First-principles data

Compound & Space group & Case & Theory & Result & observed \\
\hline
wurtzite cadmium selenide & - & - & Stillinger-Weber (force field) & Voigt–Reuss–Hill shear modulus 31.29 GPa; polycrystalline Young's modulus (Hill) 78.57 GPa; C$_{11}$ 97.11 GPa; C$_{12}$ 33.85 GPa; C$_{13}$ 29.66 GPa; C$_{33}$ 101.3 GPa & shear modulus 15.29 GPa (polycrystal, 295 K, from pulse-echo speeds of sound), Young's modulus 50 GPa, C11 74.6 GPa, C12 45.16 GPa (hexagonal, single crystal, 298 K), C13 39.4 GPa, C33 81.7 GPa (hexagonal, 298 K, ultrasound) \\
HfSn$_{3}$Se$_{6}$S$_{2}$ & - & two-dimensional (2D) nanosheet, -1.5% biaxial strain in its plane & r2SCAN & electron band mass 0.31 m₀ & - \\
hexagonal diamond Sn & P63/mmc & - & MACE-MPA-0 (machine-learned potential) & V/N 35.6 Å3/atom & Sn (I41/amd): volume 27.05 Å³/atom (diffraction) \\
ordered In$_{0.5}$Ga$_{0.5}$S & R3m & - & PBEsol+D3(BJ) & directionally averaged hole effective mass (harmonic mean) 0.268 m₀ & - \\
GaIn$_{2}$Sb$_{2}$As & P3m1 & - & PBE & V/N 32.6 Å3/atom & - \\
P$_{2}$Se$_{3}$ (diphosphorus triselenide) & P2$_{1}$/c & - & SevenNet-0+D3(BJ) (machine-learned potential) & V/N 24.2 Å3/atom & - \\
ordered Cd$_{0.875}$Zn$_{0.125}$Se & P3m1 & +2.4% shear strain between [11-20] and [0001] & PW91 & calculated band gap 0.70 eV & - \\
elpasolite CLLC & - & on the lattice of Cs2LiYCl6 & PBE & static relative permittivity 10.0 & - \\